DFT results

| Compound | Symmetry | System | Method | Remark | E_vac − E_VBM [eV] | observed |
|---|---|---|---|---|---|---|
| TiS₂I₂ | - | freestanding sheet | r²SCAN+D3(BJ) | - | 6.12 | - |
| AlGeO₃ | P3̄1m | (101̄0)-oriented surface, 16.8-Å-thick slab | r²SCAN | - | 6.88 | - |
| Bi₂Sb₂SeSTe₄ | - | freestanding sheet | r²SCAN | - | 5.36 | - |
| BaRbBr₃ | Pmmn | (100)-oriented surface, 9.8-Å-thick slab | vdW-DF3-opt2 | - | 6.17 | - |
| SnGeS₃ | P2₁/c | freestanding sheet, 2 layers thick | rVV10 | - | 5.73 | - |
| beta-Ge3N4 | P63/m | (0001) surface, 7.7 Å film | GGA-PBEsol | - | 5.98 | - |
| La₂STe₂ | Cmc2₁ | (110)-oriented surface, 8.7-Å-thick slab | r²SCAN | - | 5.07 | - |
| CsNa2H3 | Immm | (010) surface, 9.5 Å film | mBEEF | - | 4.41 | - |
| W2S2SeTe | Cm | sheet, 2 layers | LDA | doubtful | 6.03 | - |
| PbTe₂ | Pnnm | (001)-oriented surface, 9.5-Å-thick slab | BEEF-vdW | - | 4.61 | - |
| zirconium titanate (ZrTiO₄) | P4̄2₁m | (100)-oriented surface, 9.4-Å-thick slab | LDA | - | 7.75 | - |
| tin diiodide (SnI₂) | C2/m | freestanding sheet, 2 layers thick | LDA | - | 6.09 | SnI2 (C2/m): ionisation energy 5.64 eV (film, UPS) |
| TaNiO₄ | I4₁md | (110)-oriented surface, 11.6-Å-thick slab | HISS | - | 9.52 | - |
| RhNaK₂F₆ | Fm3̄m | (110)-oriented surface, 11.8-Å-thick slab | r²SCAN | - | 5.45 | - |
| Ba₄SSe₃ | R3̄m | (112̄0)-oriented surface, 9.2-Å-thick slab | r²SCAN | - | 4.07 | - |
| Hf₂S₃Se | P2₁/m | freestanding sheet, 2 layers thick | HISS | - | 6.95 | - |
| Ga₃NAsSb | Cm | (010)-oriented surface, 7.6-Å-thick slab | MGGAC | - | 5.51 | - |
| AlGaS₃ | Pnma | (010)-oriented surface, 3.6-Å-thick slab | HSE | - | 7.30 | - |
| SnCdGe₂O₆ | C2/c | (001)-oriented surface, 5.3-Å-thick slab | HSE | - | 6.83 | - |
| TiSiC₂ | R3m | (112̄0)-oriented surface, 6.3-Å-thick slab | GGA-PBEsol | doubtful: the cells may differ in a second way, such as a distortion that only some of them made, so their differences needn't come from the stated change | 4.38 | - |
| AlAg₂F₅ | - | (010) surface slab, ~14 Å thick, indexed on the ordered crystal's axes, outermost F replaced by H | r²SCAN | - | 6.03 | - |
| Zn₃HgS₄ | P3m1 | (112̄0)-oriented surface, 3.9-Å-thick slab | HSE | - | 6.68 | - |
| monoclinic lutetium(III) oxide | - | (100)-oriented surface, 17.9-Å-thick slab | r²SCAN | - | 5.48 | - |
| Mg₂BaO₃ | Immm | (100)-oriented surface, 8.9-Å-thick slab | HISS | - | 5.63 | - |
| TiGeN2O | Cc | (010) surface, 12.0 Å film | HISS | - | 6.53 | - |
| Zn₄CdS₅ | Imm2 | (010)-oriented surface, 9.6-Å-thick slab | r²SCAN | - | 6.20 | - |
| Ga₂In₂PSb₃ | P3m1 | (112̄0)-oriented surface, 4.3-Å-thick slab | HSE | - | 5.59 | - |
| CaO₃ | - | (010) surface slab, thickness ≈ 9 Å | r²SCAN | - | 5.32 | - |
| LaBS₃ | P2₁/m | (100)-oriented surface, 10.0-Å-thick slab | LAK | - | 6.01 | - |
| WMo3Se4Te4 | - | sheet | r²SCAN | doubtful | 5.67 | - |
| InSbSeTe2 | - | neutral Se vacancy in a sheet, 35-atom cell | r²SCAN | doubtful | 5.27 | - |
| MgCa₂S₃ | Immm | (001)-oriented surface, 11.6-Å-thick slab | GGA-PBEsol | - | 4.33 | - |